DFT results

LiLa<sub>4</sub>CuO<sub>8</sub> in Cmmm, neutral Va<sub>O</sub> (next to 1 Cu and 1 Li), 28 atoms/cell by LDA => mean radial shift ⟨Δr⟩ of the defect's first neighbours (negative if inward) -0.056 Å, maximum host-atom displacement 0.186 Å
CoTi (110) surface in Pm-3m, 8.3 Å thick by PBE (remark: doubtful) => mean density of states in a window of roughly ±0.2 eV centred on E<sub>F</sub> 0.859 states/eV per atom
2H-WS2 in P63/mmc, sheet, 4 layers by rev-vdW-DF2 => cleavage energy 0.39 J/m^2
Na2O in Fm-3m, (111) surface, 9.6 Å film by PBEsol => surface energy 0.37 J/m^2
simple cubic Ge, Bi<sub>Ge</sub>, substitution level 1/32 by BLYP => mean density of states in a window of roughly ±0.4 eV centred on E<sub>F</sub> 0.466 states/eV per atom
HfTi<sub>2</sub>N<sub>3</sub> in P-3m1 by PET-OMat-S (machine-learned potential) => bulk modulus K 252 GPa
Ge3SSeTe(0 1 0) surface in Cm, 5.9 Å thin film by PBEsol => electron affinity (EA) 4.27 eV
rocksalt SnSe (110) surface in Fm-3m, 10.5 Å thick by PBEsol => work function 4.21 eV; vs measured: SnSe (Pnma): work function 3.9 eV
ZrO<sub>2</sub> in P4<sub>2</sub>/nmc by HSE06@PBE => computed band gap 6.10 eV; vs measured: band gap 5.8 eV (tetragonal)
ZrSnTe<sub>4</sub> in P-3m1, Nb<sub>Sn</sub>, substitution level 1/4 by rev-vdW-DF2 => substitutional energy -0.78 eV
InGaMgO<sub>4</sub> in R3m by PBEsol => mean atomic volume 11.7 Å3/atom
TiWCr<sub>2</sub>C<sub>2</sub> in P4mm by RPBE => mean density of states in a window of roughly ±0.2 eV centred on E<sub>F</sub> 0.604 states/eV per atom
TiTaAl4 in Amm2, neutral Al vacancy (site 2 of 4), 36-atom cell by PBE => mean radial shift ⟨Δr⟩ of the defect's first neighbours (negative if inward) -0.036 Å, maximum host-atom displacement 0.109 Å
HfTiS<sub>4</sub> (010) surface in Cmmm, 12.6 Å thick by HSE06 => electron affinity (EA) 5.98 eV
6R-CaSi<sub>2</sub> by r²SCAN => mean density of states in a window of roughly ±0.4 eV centred on E<sub>F</sub> 0.148 states/eV per atom
Al<sub>5</sub>Sb<sub>2</sub>P<sub>2</sub>As in C2 by MACE-MPA-0 (machine-learned potential) => bulk modulus K 73 GPa
wurtzite GaP in P63mc by HSE06@PBE => computed band gap 2.02 eV; vs measured: GaP (wurtzite, P63mc): band gap 2.13 eV (nanostructure, 4 K)
Ti<sub>2</sub>MoSi<sub>6</sub> in C222, W<sub>Mo</sub>, substitution level 1/4 by r²SCAN => substitutional energy 0.41 eV
BaFe2Al9 in P6/mmm by vdW-DF-C09 (remark: doubtful) => mean density of states in a window of roughly ±0.4 eV centred on E<sub>F</sub> 0.519 states/eV per atom
CsK<sub>3</sub>Br<sub>4</sub> in Im-3m, S<sub>Br</sub>, substitution level 1/16 by LDA => computed width of the largest electronic gap close to E<sub>F</sub> 2.941 eV, computed E<sub>LUMO</sub> − E<sub>HOMO</sub> 0.000 eV
2H-NbS2 in P63/mmc, sheet, 1 layer by PBE+D3(BJ) => work function 6.03 eV
Ni<sub>2</sub>GeSi (010) surface in P2<sub>1</sub>/m, 5.0 Å thick by PBEsol => mean density of states in a window of roughly ±0.2 eV centred on E<sub>F</sub> 0.502 states/eV per atom
CuP2 in P21/c by PBEsol => minimum atomic pair distance r<sub>min</sub> 2.195 Å
NaYAsBr (11-20) surface in R3m, 8.2 Å thick by LDA => computed band gap 1.52 eV
MgCdTe2 in P3m1 by PET-OMat-S (machine-learned potential) => mean atomic volume 35.4 Å3/atom
Ti6GaAlC2 in P4/mmm by PBE => mean density of states in a window of roughly ±0.4 eV centred on E<sub>F</sub> 0.648 states/eV per atom
W<sub>4</sub>Re (0001) surface in R-3m, 13.6 Å thick by r²SCAN (remark: doubtful: it includes the strain energy of another functional's geometry) => surface energy 3.71 J/m^2
Mn<sub>2</sub>Fe<sub>3</sub>, (100)-oriented slab, slab thickness ca. 10 Å, Miller indices {211} referred to the underlying cubic lattice by LDA => lattice parameter a 2.400 Å, unit-cell parameter b 5.888 Å, average nearest-neighbor distance 2.301 Å, distance between the outermost atomic planes 9.367 Å
Sb2SeTe2 in Pm by PET-OMat-S (machine-learned potential) (remark: without LO-TO splitting) => highest optical phonon frequency at Γ 180 cm-1; vs measured: Sb2SeTe2 (rhombohedral tetradymite-type, R-3m): highest zone-centre phonon 168 cm⁻¹ (300 K, polarised micro-Raman)
CdAs (010) surface in Pbca, 7.8 Å thick by HSE06@PBE => electron affinity (EA) 3.67 eV
Fe<sub>4</sub>Ni (110) surface in I4/m, 8.8 Å thick by EAM (force field) => surface energy 1.78 J/m^2
Mg<sub>5</sub>ZnO<sub>6</sub> in C2/m by PBEsol => computed width of the largest electronic gap close to E<sub>F</sub> 3.614 eV, computed E<sub>LUMO</sub> − E<sub>HOMO</sub> 3.614 eV